| compound | space group | system | method | remark | result | experiment |
|---|---|---|---|---|---|---|
| SiBr3 | R-3 | - | rev-vdW-DF2 | - | volume 33.3 Å³ per atom | SiBr3 (C2/m): volume 33.76 Å³/atom (173 K, diffraction) |
| Si3CGe2 | Imm2 | at 6 gigapascals | DFT-PBEsol | - | volume 16.1 Å³ per atom | - |
| ZrRuSi | P-62m | [1-100]–[0001] shear strain: +2.4% | WC | - | DOS within ~0.2 eV of E_F 0.472 states/eV per atom | - |
| Co3PtCu4 | P2/m | +1.6% (001) biaxial strain, out-of-plane dimension fixed | DFT (r2SCAN) | - | magnetic moment per atom 0.73 μB per atom | - |
| CoAg3 | Pm-3m | - | hybrid DFT (HSE06) | - | bulk modulus 96 GPa | - |
| Ti2PtSe6 | C2/m | - | rVV10 | - | formation energy from the elements -0.79 eV per atom | - |
| Nb2Mo5 | C2/m | biaxially strained by -3% in the (001) plane | PET-OMAD-S (machine-learned potential) | - | volume 15.4 Å³ per atom | - |
| Pt7Pb | Fm-3m | - | GFN1-xTB (tight binding) | - | bulk modulus 174 GPa | - |
| Fe3Co4Sn2 | P-3m1 | in the unit cell of Fe3Co4Ge2 | DFT-PBEsol | - | calculated bandgap energy 0.00 eV | - |
| Pd2B | I4/mcm | - | DFT (r2SCAN) | - | formation energy from the elements -0.09 eV per atom | - |
| MnFe4Pd2Ni | P4/mmm | - | DFT (r2SCAN) | doubtful: two programs disagree under PBEsol | extinction coefficient κ (λ = 589 nm) 3.717; extinction coefficient κ (λ = 193 nm) 1.749 | - |
| K3Mg2F7 | I4/mmm | - | DFT (r2SCAN) | - | reflectance at 589 nm 2.858 %; 589 nm refractive index 1.407; extinction coefficient κ (λ = 589 nm) 0.000; 193 nm refractive index 1.482; extinction coefficient κ (λ = 193 nm) 0.000 | - |
| HfPt2Se5Te | P3m1 | biaxially strained by -1.5% in the (0001) plane | r2SCAN+rVV10 | - | volume 23.2 Å³ per atom | - |
| CaMg2CdTe3Se | Fmm2 | - | hybrid DFT (HSE06) | - | crystallographic density D_x 5.081 g/cm³; mean nearest-neighbour (NN) spacing 2.889 angstrom | - |
| ordered Hf0.75Zr0.25O2 | Amm2 | biaxially strained by +1% in the (001) plane | DFT (r2SCAN) | - | strain-induced change in total energy 4.114 meV/atom; average in-plane normal stress (+ tensile, − compressive) 5.836 GPa | - |
| L10 CoNi | P4/mmm | started as P4/mmm | LAK | - | DOS within ~0.2 eV of E_F 0.606 states/eV per atom; average band velocity magnitude at E_F 4.921 10⁵ m/s; spin polarisation near the Fermi level -60.88 %; largest single-site spin moment (m_max) 1.985 μB | CoNi (Fm-3m): ordered moment 1.8 μB (for Co, neutron diffraction) |
| MgTaRuCu | F-43m | - | DFT (LDA) | - | volume 14.4 Å³ per atom | - |
| C18H10Cl2N2O4 | P21/c | - | PET-MAD-S 1.6+D3(BJ) (machine-learned potential) | - | lowest optical-branch frequency at the BZ center (negative for an imaginary mode) 37.92 cm-1 | - |
| Sc6Se5 | C2/m | - | GAM | - | DOS within ~0.4 eV of E_F 0.838 states/eV per atom | - |
| Ge | C2/m | - | PET-OMat-S (machine-learned potential) | - | volume 25.7 Å³ per atom | Ge (Fd-3m): volume 22.64 Å³/atom (298 K, diffraction) |
| CH4N2Se | Pmc21 | +5.4% shear strain between [100] and [001] | HSE06+D3 | - | calculated min. direct gap 4.044 eV; directionally averaged hole effective mass (harmonic mean) 1.128 m0; strain-induced change in total energy 0.055 meV/atom; shearing stress (τ) 0.033 GPa | - |
| MnPd2Ga | Fm-3m | - | MACE-MPA-0 (machine-learned potential) | - | G_H 22.87 GPa; polycrystalline Young's modulus (Hill) 65.34 GPa; c11 153.2 GPa; c12 152.0 GPa; c44 73.54 GPa; isotropic Poisson ratio (VRH) 0.428 | - |
| HfPd2In | P4/mmm | biaxially strained by +0.8% in the (001) plane | MS-B86bl | - | calculated bandgap energy 0.00 eV | unstrained HfPd2In (Heusler, Fm-3m): band gap 0 eV (a metal, no gap) |
| TiN | P-6m2 | - | r2SCAN+SOC | - | DOS within ~0.2 eV of E_F 0.457 states/eV per atom; largest single-site spin moment (m_max) 0.611 μB; magnitude of the largest atomic orbital magnetic moment 0.009 μB | - |